Simulation summary

We ran r2SCAN meta-GGA on Cs2LiAlF6 in P4/mmm and found that its computed bandgap is 7.70 eV.
When LiMgN in P42/mmc (start: r²SCAN) is calculated with GW (G0W0 from r2SCAN), the computed bandgap is 4.17 eV. Experiment gives LiMgN (alloy, Fm-3m) a band gap of 3.3 eV.
When vacancy-ordered double perovskite Cs₂MoCl₆ in Fm3̄m, No. 225 is calculated with r2SCAN+U, the computed bandgap is 1.27 eV.
When triclinic Ge₂Te₃ in P1, No. 1 is calculated with HSE06 hybrid DFT, the computed bandgap is 1.74 eV.
We ran HSE06 hybrid DFT on cubic Cu₃PaS₄ in P4̄3m, No. 215 and found that its computed bandgap is 1.56 eV.
We ran r2SCAN meta-GGA on Li2RhCdIn in R-3m and found that its computed bandgap is 0.00 eV.
When cubic Ti₃Rh in Pm3̄n, No. 223 is calculated with DFT (PBE), the computed bandgap is 0.00 eV.
When K3AlP2 in Ibam is calculated with HSE06 hybrid DFT, the computed bandgap is 1.61 eV.
When trigonal Sr₂PoBr₂ in P3̄m1, No. 164 is calculated with HSE06 hybrid DFT, the computed bandgap is 3.29 eV.
We ran HSE06 hybrid DFT on Cs2Cu2HfTe4 in C222 and found that its computed bandgap is 1.98 eV.
We ran r2SCAN meta-GGA on tetragonal CeCd in P4/mmm, No. 123 and found that its computed bandgap is 0.00 eV.
When tetragonal Cs₄Au₂O in I4/mmm, No. 139 is calculated with HSE06 hybrid DFT, the computed bandgap is 1.37 eV.
When orthorhombic LiNiIrO₄ in Imma, No. 74 is calculated with r2SCAN+U, the computed bandgap is 0.18 eV.
We ran HSE06 hybrid DFT on CsTl2LuF6 in R3 and found that its computed bandgap is 5.48 eV.
We ran HSE06 hybrid DFT on trigonal Bi₂Al₅Se₈Br₅ in P3m1, No. 156 and found that its computed bandgap is 0.57 eV.
We ran HSE06+D3 on FeOCl-type TiNI and found that its computed bandgap is 0.48 eV.